First-principles data

CaH2 (space group Fm-3m), at 3 GPa / AM05 (remark: without LO-TO splitting) / highest optical phonon frequency at Γ: 975 1/cm
BaLa₃SSb₃ (space group P-6m2), at a pressure of 1.5 GPa / DFT (PBE) / calculated energy gap: 0.50 eV
InSi (space group P6₃mc) / DFT (PBE) / V/N: 27.6 A^3/atom
RuRh (space group C2) / LAK / average DOS within approximately ±0.2 eV of the Fermi level: 0.927 states/eV per atom
NaAlNBr (space group R3m) / PBE+D3(BJ) / mass density: 2.630 g/cc / average nearest-neighbour interatomic distance: 2.109 Å / a: 3.865 Å / cell parameter along the c axis: 21.07 Å / mean distance between the sodium site and the 3 closest atoms: 2.319 Å
O₂Sc₂Se (space group I4/mmm) / r2SCAN+rVV10 / V/N: 14.7 A^3/atom
AlCoNiTa (space group P4mm) / PW91 / average DOS within approximately ±0.2 eV of the Fermi level: 0.712 states/eV per atom / average v_F: 3.325 10⁵ m/s
CdHgS₄Zn₂ (space group P3m1), at a pressure of 8 GPa / DFT (PBE) / a: 3.846 Å / cell parameter along the c axis: 13.02 Å / mass density: 5.694 g/cc / average nearest-neighbour interatomic distance: 2.348 Å / shortest center-to-vertex distance in the Zn coordination polyhedron: 2.271 Å / longest Zn–neighbour distance in the first coordination sphere: 2.327 Å
S₂SeTe₃Zn₆ (space group P31m) / HSE06@PBE / calculated direct gap E_g,dir: 1.189 eV
AlGaInN₃ (space group Cc), (100) biaxial strain, ε = -1.2% / DFT (PBEsol) / V/N: 12.0 A^3/atom
MoSSe (space group P-3m1), (0001) biaxial strain, ε = -3% / PBE+D3(BJ) / energy difference ΔE with respect to the unstrained lattice: 28.20 meV per atom / direction-averaged in-plane stress σ_ip (positive for tension): -8.386 GPa
CoOPdS (space group R3m) / SevenNet-l3i5 (machine-learned potential) / V/N: 13.2 A^3/atom
Fe₄O₁₁Sr₄ (space group Cmmm) / r2SCAN meta-GGA / average DOS within approximately ±0.4 eV of the Fermi level: 0.193 states/eV per atom / spin polarisation of the electronic states near the Fermi level: -36.70 % / largest local spin magnetic moment μ_spin: 3.828 μ_B; vs experiment: ordered moment 3.55 μB (orthorhombic oxygen-vacancy-ordered perovskite, powder, for Fe, neutron diffraction)
Ga₄SSe₂Te (space group P3m1), P3m1 chemical order, 12% hetero-pairs / PBE+D3(BJ) / V/N: 25.1 A^3/atom
silicon dioxide (SiO₂) (space group P4₁2₁2), at a pressure of 4 GPa / DFT (PBEsol) (remark: doubtful) / average nearest-neighbour interatomic distance: 1.615 Å
PbSn (space group R-3m) / r2SCAN meta-GGA / ΔH_f: 0.13 eV per atom
2H-silicon carbide (space group P6₃mc), ε_[1-100] = -2%, uniaxial / HSE06@PBE / calculated energy gap: 3.02 eV; vs experiment: unstrained SiC (2H, P63mc): band gap 3.3 eV (298 K, indirect, approximate)
HfPtS₄ (space group P2/m) / revTPSS / hole eff. mass (directional harmonic avg.): 0.557 mₑ
Ca₂HP (space group P3m1) / PET-OMat-S (machine-learned potential) (remark: without LO-TO splitting) / highest optical phonon frequency at Γ: 872 1/cm
In2Al5PAs6 (space group Cm), +1.8% shear strain between [100] and [010] / HSE06@PBE / calculated direct gap E_g,dir: 1.916 eV
AgLa (space group Pm-3m), in the unit cell of ScAg / r2SCAN meta-GGA / average DOS within approximately ±0.2 eV of the Fermi level: 0.914 states/eV per atom / average v_F: 6.120 10⁵ m/s
ordered CsCl₀.₅Br₀.₅ (space group P4/mmm), +3.6% biaxial strain parallel to (001), zero out-of-plane strain / DFT (PBEsol) / average nearest-neighbour interatomic distance: 3.667 Å / shortest center-to-vertex distance in the Cs coordination polyhedron: 3.648 Å / longest Cs–neighbour distance in the first coordination sphere: 4.303 Å
CdGa₄MgO₈ (space group F-43m), ε_[110] = -1%, uniaxial / DFT (PBEsol) (remark: doubtful) / hole eff. mass (directional harmonic avg.): 1.040 mₑ
hcp Nb (space group P63/mmc) / ADP (force field) (remark: doubtful: it relaxed to a cell whose proportions differ from the given one's by over 8%) / C11: -3077 GPa / C12: 3582 GPa / C13: 199.5 GPa / C33: 356.1 GPa / C44: 21.21 GPa